Simulation summary

Crystal; Space group; System; Functional; Remark; Result; observed
Co₅Si₂B; I4/mcm, No. 140; dilute Mg impurity; r2SCAN meta-GGA; -; "heat of solution of Mg 0.87 eV; heat of solution of Mg at saturation 1.18 eV; change of volume by one atom of Mg 4.5 Å³"; -
Hf₃GeO₈; I4̄2m, No. 121; neutral Vac_{O}; HSE06 hybrid DFT; -; change of the net moment by a vacancy 0.00 μB; -
AlSiSe3; P-31m; -; DD-r2SCANH with spin-orbit coupling; -; calculated band gap 2.9 eV; -
GdPt₄In; F4̄3m, No. 216; -; r2SCAN meta-GGA; -; "shear modulus 59 GPa; Young's modulus 160 GPa"; -
Co₁₆Si₁₅As (110) surface; Fm3̄m, No. 225; -; r2SCAN meta-GGA; -; surface energy 1.0 J/m2; -
Ca₂MnIrO₆; P2₁/c, No. 14; -; r2SCAN meta-GGA; -; energy of formation -2.2 eV/atom; -
Bi3ScNb12O36; Cm; -; r2SCANh; -; volume 12 Å³/atom; -
SrCu2Al9; I41/amd; (312) surface; r2SCAN meta-GGA; -; surface energy 0.9 J/m2; -
D019 Fe₃Sn; P6₃/mmc, No. 194; -; r2SCAN meta-GGA; -; net moment 2.0 μB/atom; net moment = 1.7 μB/atom (at 2 K, by SQUID magnetometry, on a single crystal)
Tm2MgTiO6; P21/c; -; r2SCAN meta-GGA; -; "density 7.68 g/cm³; energy above competing phases -2 meV/atom"; -
AgPS; Pnma, No. 62; Brᵢ; r2SCAN, against HSE06's band edges; -; "defect's donor level, below the conduction-band bottom 0.38 eV; defect's acceptor level, above the valence-band top 0.87 eV; defect's deepest level, from the nearer band edge 0.38 eV"; -
CaZr(BO₃)₂; R3̄, No. 148; -; a hybrid's calculation of manganese's light (HSE06 ΔSCF on r2SCAN+U's structure, scaled to measurement); -; energy of Mn²⁺'s emission 2.294 eV; -
Nb3B2; P4/mbm; -; r2SCAN+rVV10; -; "elongation of the equilibrium shape 1; flatness of the equilibrium shape 1.04; share of the equilibrium shape on its main form of face 34 %; mean surface energy of the equilibrium shape 3.45 J/m²; formation energy of a 5 nm particle -0.389 eV per atom; sphericity of the equilibrium shape 0.97"; -
Y₂P₄O₁₃; C2/c, No. 15; -; DD-r2SCANH with spin-orbit coupling; -; calculated band gap 9.6 eV; -
Li₂HfO₃; C2/c, No. 15; -; r2SCAN meta-GGA; -; net moment 0.0 μB/atom; -
ZrFeSb; F-43m; -; r2SCAN meta-GGA; -; net moment 0.3 μB/atom; -
CdGa₄Bi₄S; R3m, No. 160; neutral Vac_{S}; r2SCAN+rVV10; -; change of the net moment by a vacancy 0.00 μB; -
HfBeSi (112̄0) surface; P6₃/mmc, No. 194; -; RPBE; -; adsorption energy of O by RPBE -2.53 eV; -
Rh₁₆NbW₇O₄₈ (100) surface; Fmmm, No. 69; -; r2SCAN meta-GGA; -; surface energy 1.4 J/m2; -
ZrSnO₄; Cmmm, No. 65; -; r2SCAN meta-GGA; -; "electronic permittivity 4.32; lowest optical vibration at Γ 125 cm⁻¹; highest vibration at Γ, with the longitudinal shift 764 cm⁻¹"; -
Y₇Pt₃; P6₃mc, No. 186; neutral Vac_{Y}; r2SCAN meta-GGA; -; change of the net moment by a vacancy -2.78 μB; -
Sr2GaTaO6; I4/m; O vacancy; the study of a defect (r2SCAN, against HSE06's band edges); -; defect's formation energy in mid-gap, under the growth that favours it 0.75 eV; -
PrAu₂In (111) surface; Fm3̄m, No. 225; -; DFT (PBEsol); perhaps lowered by a distortion; surface energy 1.1 J/m2; -
Cs₃Ca₂F₇; I4/mmm, No. 139; -; r2SCAN+rVV10; -; volume 20 Å³/atom; -
Hf4Sn2CN; P-3m1; -; r2SCAN meta-GGA; -; "mean linear thermal expansion at 300 K in the full quasi-harmonic approximation by r2SCAN 8.8 10⁻⁶/K; share of the positive part of the expansion at 300 K that modes with a negative Grüneisen parameter cancel, by r2SCAN 0.00 %"; -
LaSbS3; P21/c; -; r2SCAN+D4; -; volume 28 Å³/atom; -
Sr₃AlSb₃; Cmce, No. 64; -; the study of doping limits (r2SCAN, against HSE06's band edges); -; "n-type doping limit below the conduction-band bottom -0.10 eV; p-type doping limit above the valence-band top -0.05 eV; lower doping limit -0.10 eV"; -
GaSb (001) surface; P4/nmm, No. 129; -; r2SCAN+rVV10; -; surface energy 0.2 J/m2; -
NaInTe₂; I4/mcm, No. 140; -; r2SCAN meta-GGA; -; "density 5.14 g/cm³; energy above competing phases 9 meV/atom; cohesive energy 2.75 eV/atom"; -
Ba₂CdAs₂; Ibam, No. 72; -; r2SCAN+rVV10; -; bulk modulus 43 GPa; -
Mg₂B₂O₅; P1̄, No. 2; -; r2SCAN meta-GGA; -; volume 9 Å³/atom; volume = 9.57 Å³/atom (diffraction)
ZrTaN₃; Pnma, No. 62; Ge_{Zr}; the study of a defect (r2SCAN, against HSE06's band edges); -; "defect's formation energy in mid-gap, under the growth that favours it 3.17 eV; defect's formation energy in mid-gap on its cheapest site, under the growth that favours it 3.17 eV"; -